First-principles data

GFN1-xTB (tight binding) predicts that 3R-MoSe₂ [#160] (ε_biax = -1% in the (0001) plane) (remark: doubtful: it relaxed to a cell whose proportions differ from the given one's by over 8%; without LO-TO splitting) has a highest optical phonon frequency at Γ of 293 cm-1. As measured, MoSe2 (bilayer, P63/mmc) has a highest zone-centre phonon of 354 cm⁻¹ (few layers, 2 layers, 4 K, near-resonant Raman).

DFT-LDA gives HfTe₂ [#164] (remark: without LO-TO splitting) a highest optical phonon frequency at Γ of 185 cm-1.

PET-MAD-S 1.6 (machine-learned potential) predicts that a free-standing 2D crystal of C (uniaxial strain of +3% parallel to the shortest primitive vector) (remark: without LO-TO splitting) has a highest optical phonon frequency at Γ of 1340 cm-1.

DFT (PBEsol) gives NbMo2 [P-3m1] (remark: without LO-TO splitting) a highest optical phonon frequency at Γ of 240 cm-1.

MACE-MPA-0 (machine-learned potential) gives ordered AlTa₀.₅Nb₀.₅O₄ [#5] (remark: doubtful; without LO-TO splitting) a highest optical phonon frequency at Γ of 766 cm-1.

MACE-MPA-0 (machine-learned potential) predicts that Sr2BiNbTe6 [P-3m1] (remark: without LO-TO splitting) has a highest optical phonon frequency at Γ of 139 cm-1.

MACE-MPA-0 (machine-learned potential) predicts that cubic perovskite SnPbO₃ (remark: without LO-TO splitting) has a highest optical phonon frequency at Γ of 624 cm-1.

rigid-ion Morse (force field) predicts that SnTiCa₂O₆ [#123] (remark: without LO-TO splitting) has a highest optical phonon frequency at Γ of 836 cm-1.

DFT (PBE) gives TaTi [#65] (remark: without LO-TO splitting) a highest optical phonon frequency at Γ of 171 cm-1.

r2SCAN meta-GGA predicts that a sheet of GeTe (+2% biaxial strain in its plane) (remark: without LO-TO splitting) has a highest optical phonon frequency at Γ of 199 cm-1.

MACE-MPA-0 (machine-learned potential) gives ordered Ga₀.₅Sc₀.₅N [#156] (remark: without LO-TO splitting) a highest optical phonon frequency at Γ of 509 cm-1.

MEAM (force field) gives NiFe₂Mn [#99] (remark: without LO-TO splitting) a highest optical phonon frequency at Γ of 253 cm-1.

SevenNet-0 (machine-learned potential) gives zinc-blende GaAs [F-43m] (+3% biaxial strain in the (001) plane, other dimensions held) (remark: without LO-TO splitting) a highest optical phonon frequency at Γ of 207 cm-1. Experiment gives unstrained GaAs (F-43m) a highest zone-centre phonon of 269 cm⁻¹ (far-infrared ellipsometry).

SevenNet-l3i5 (machine-learned potential) gives ordered Al₀.₇₅In₀.₂₅P [#215] (ε_biax = +0.5% in the (001) plane) (remark: without LO-TO splitting) a highest optical phonon frequency at Γ of 390 cm-1.

DFT (PBEsol) gives B1 CsCl (ε_biax = +2% in the (001) plane) (remark: without LO-TO splitting) a highest optical phonon frequency at Γ of 105 cm-1. Experimentally, CsCl (Pm-3m) has a highest zone-centre phonon of 101 cm⁻¹ (film, far-infrared transmission).

PET-OMAD-S+D3(BJ) (machine-learned potential) predicts that zinc-blende CdTe [F-43m] (+1% uniaxial strain along [111]) (remark: without LO-TO splitting) has a highest optical phonon frequency at Γ of 153 cm-1. Experimentally, unstrained CdTe (F-43m) has a highest zone-centre phonon of 141 cm⁻¹ (Raman scattering).

rVV10 predicts that hcp Al [#194] (ε_biax = +0.5% in the (0001) plane) (remark: without LO-TO splitting) has a highest optical phonon frequency at Γ of 310 cm-1.

rigid-ion Morse (force field) predicts that ZrO₂ [#137] (remark: doubtful; without LO-TO splitting) has a highest optical phonon frequency at Γ of 913 cm-1. As measured, it has a highest zone-centre phonon of 648 cm⁻¹ (tetragonal, powder, Raman spectroscopy).

DFT (PBEsol) gives KBe2BO3F2 [R32] (remark: without LO-TO splitting) a highest optical phonon frequency at Γ of 1298 cm-1.

GFN1-xTB (tight binding) gives InGaN2 [P-4m2] (+4.5% uniaxial strain along [001]) (remark: without LO-TO splitting) a highest optical phonon frequency at Γ of 435 cm-1.

SevenNet-0 (machine-learned potential) predicts that ordered Cd₀.₅Zn₀.₅SiO₃ [#15] (remark: without LO-TO splitting) has a highest optical phonon frequency at Γ of 987 cm-1.

DFT-LDA predicts that TiS₂ [#164] (ε_biax = +3% in the (0001) plane) (remark: without LO-TO splitting) has a highest optical phonon frequency at Γ of 366 cm-1.

PBE+D3(BJ) predicts that romarchite (SnO) (under biaxial strain of +3.6% in the (001) plane, other dimensions fixed) (remark: without LO-TO splitting) has a highest optical phonon frequency at Γ of 386 cm-1.

MACE-MPA-0 (machine-learned potential) predicts that AlTi₄N₅ [#12] (remark: without LO-TO splitting) has a highest optical phonon frequency at Γ of 646 cm-1.